Simulation summary

- Y3ScMg4 [Im-3m]: PET-OMat-S (machine-learned potential) cell volume per atom 26.4 Å³ per atom
- AuO2 (gold dioxide) [Fm-3m]: MACE-MPA-0 (machine-learned potential) cell volume per atom 10.7 Å³ per atom
- ordered Hf0.25Zr0.75S0.25Se1.75 [P3m1]: PET-OMat-S+D3(BJ) (machine-learned potential) cell volume per atom 24.0 Å³ per atom
- D022 tantalum trialuminide: DFT-PBEsol cell volume per atom 15.6 Å³ per atom [experiment: volume 15.75 Å³/atom (293 K, diffraction)]
- GaSiN2 [P63/mmc]: PET-OMat-S (machine-learned potential) cell volume per atom 11.7 Å³ per atom
- BeZnO2 [P3m1]: SevenNet-0 (machine-learned potential) cell volume per atom 9.6 Å³ per atom
- GaScN2 [P3m1]: PET-OMAD-S (machine-learned potential) cell volume per atom 10.3 Å³ per atom
- LiAuSb [P-43m]: PET-OMAD-S (machine-learned potential) cell volume per atom 21.6 Å³ per atom
- ordered Ge0.75Si0.25 [P2/m]: PET-OMat-S (machine-learned potential) cell volume per atom 22.9 Å³ per atom
- Ni3Ag4 [I4/mmm]: DFT-PBEsol cell volume per atom 13.9 Å³ per atom
- ordered AlIn0.5Ga0.5S3 [R3]: SevenNet-0+D3(BJ) (machine-learned potential) cell volume per atom 18.3 Å³ per atom
- CeCuSn [P63mc]: DFT-PBEsol cell volume per atom 22.0 Å³ per atom [experiment: CeCuSn (P63/mmc): volume 23.84 Å³/atom (diffraction)]